DFT results

Within LDA, Ni4GeSi3 [Pm] (+2.4% biaxial strain in the (001) plane) is found to have a mean atomic volume of 12.0 Å³/atom.
Within PET-MAD-S 1.6 (machine-learned potential), ordered AlP0.75As0.25 [Amm2, no. 38] is found to have a mean atomic volume of 21.1 Å³/atom.
Within r2SCAN+rVV10, Pt2Si [P63/mmc] (at 8 GPa) is found to have a mean atomic volume of 14.2 Å³/atom. In experiments on Pt2Si (I4/mmm) at ambient pressure, the volume is 15.49 Å³/atom (diffraction).
Within PBE, Dy2NiAl7 [I4_1md, no. 109] is found to have a mean atomic volume of 18.8 Å³/atom.
B1 LiCl was studied in PBEsol+SOC, where its mean atomic volume equals 16.3 Å³/atom. As measured, it has a volume of 17.00 Å³/atom (diffraction).
Ti2ZrCN2 [P3m1, no. 156] (-1% [1-100] uniaxial strain) was studied in r²SCAN, where its mean atomic volume equals 10.6 Å³/atom.
Within PBEsol, ordered SnSe0.4Te0.6 [R-3m, no. 166] (-2.4% [0001] uniaxial strain) is found to have a mean atomic volume of 28.8 Å³/atom.
Within PBEsol, Mg2Zn2SeTe3 [Fmm2, no. 42] is found to have a mean atomic volume of 28.8 Å³/atom.